Calculated properties

According to r²SCAN+D3(BJ), LiH3SO (C2/m) has a conduction-band effective mass of 0.51 m_0.
According to DFT-r2SCAN, orthorhombic perovskite calcium ruthenium trioxide has a lattice parameter a of 5.540 Å, a lattice constant b of 7.658 Å, a c-axis length of 5.344 Å, a theoretical density of 5.541 g/cm³, a mean nearest-neighbour distance of 2.051 Å and a closest atom–atom distance of 1.985 Å. Experiment gives CaRuO3 (Pnma) a = 5.533, b = 7.663, c = 5.357 Å (powder X-ray diffraction, on the paper's own axes).
According to optB88-vdW, the MgIn6Sn2 (11-20) surface (P-3m1) (10.3 Å slab) has a vacuum work function of 3.7 eV.
According to r²SCAN+rVV10, Pt substituting for Ir (site 1 of 2) in Sc2Ir3Rh3B4 (P2/m) (1 in 6) has an electronic density of states near the Fermi level (within about 0.4 eV) of 0.357 states/eV per atom.